Simulation summary

At the HSE12s level, MoGeO2 [R-3m, rhombohedral] (ε_[11-20] = -3%, uniaxial) (remark: doubtful) shows an energy relative to the unstrained cell of 6.233 meV/atom.

At the r2SCAN level, BaPdAg2 [R-3m] shows a resistivity times mean free path, ρλ (in the basal plane) of 14.26 10⁻¹⁶ Ω m² and a resistivity times mean free path, ρλ (along c) of 35.56 10⁻¹⁶ Ω m².

According to LDA, α-PbO has a volume of 19 Å³ per atom. As measured, it has a volume of 19.88 Å³/atom (300 K, diffraction).

At the PBEsol level, Sc2SbBi [P63/mmc, hexagonal] (under biaxial strain of +0.5% in the (0001) plane) shows a computed band gap of 0.0 eV.